Calculated properties

Calculations on HfTaAl$_4$ (F$\bar{4}$3m) with r2SCAN yield a crystallographic density D$_x$ of 7.946 g/cm3, an average distance from each atom to its closest neighbor of 2.730 angstrom, an a-axis length of 7.310 angstrom and a mean bond length between the Ta site and its 16 nearest neighbours of 3.065 angstrom. Calculations on TeSeO6 (R-3) (+2.4% uniaxial strain along [0001]) with PBEsol (remark: doubtful) yield an average ε$_∞$ of 6.604 and a polarization-averaged long-wavelength refractive index of 2.570. With r2SCAN, we obtain for Ba2AlTaO6 (Pmmm) (on the lattice of Pb2AlTaO6) an average distance from each atom to its closest neighbor of 2.105 angstrom and a mean bond length between the Ba site and its 12 nearest neighbours of 2.792 angstrom. With r2SCAN, we obtain for IrN2 (P21/c) (-0.75% uniaxial strain along [100]) a calculated band gap E$_g$ of 0.49 eV. Calculations on CoO (R3m) with HISS yield a magnetization M of 0.00 μ_B/atom. Calculations on cubic RbMgCl$_3$ ((110) in-plane biaxial strain of -1%) with r2SCAN yield a volume per atom of 24.7 Å^3/atom. As measured, unstrained RbMgCl3 (P63/mmc) has a volume of 25.54 Å³/atom (diffraction). With r2SCAN, we obtain for BaHgAsH (P4/nmm) ((001) in-plane biaxial strain of -0.5%) a density of electronic states g(E) within roughly 0.2 eV on either side of the Fermi level of 0.088 states/eV per atom, a strain-induced change in total energy of 0.255 meV/atom and a mean in-plane stress (negative in compression) of -0.340 GPa. With HSE06, we obtain for NaAgSe (F$\bar{4}$3m) a calculated minimum direct band gap of 1.091 eV and a m$_h$* (harmonic average over directions) of 0.302 m₀. With PBEsol, we obtain for Zr$_3$NbGa$_2$C$_2$ (P3m1) a bulk modulus of 148 GPa. Calculations on SrGeAs$_2$O$_8$ (C2/m) with vdW-DF3-opt1 yield a calculated minimum direct band gap of 2.701 eV. With PBEsol, we obtain for AuRhCu$_2$ (P4/mmm) (remark: doubtful) a directionally averaged bare plasma frequency of 4.963 eV and an unscreened plasma energy in the basal plane of 4.863 eV. With HSE06, we obtain for Ga$_2$AlPSb$_2$ (Imm2) a calculated minimum direct band gap of 0.942 eV.